First-principles data

Ca$_2$Sb$_2$O$_7$ (C2/m, monoclinic)
functional: SevenNet-0 (machine-learned potential)
volume per atom: 16.8 Å3/atom
lab value: Ca2Sb2O7 (Fd-3m): volume 12.27 Å³/atom (diffraction)

Nb$_2$GaC (niobium gallium carbide) (R3m, rhombohedral)
functional: HSE06
volume per atom: 14.2 Å3/atom

intermetallic ZrAgCd$_2$ (P4/mmm, tetragonal), constrained to the ZrAgIn$_2$ lattice
functional: r²SCAN
calculated E$_g$: 0.00 eV

ordered Sr$_{0.75}$Ca$_{0.25}$O$_2$ (P2, monoclinic)
functional: PBEsol
bulk modulus B: 76 GPa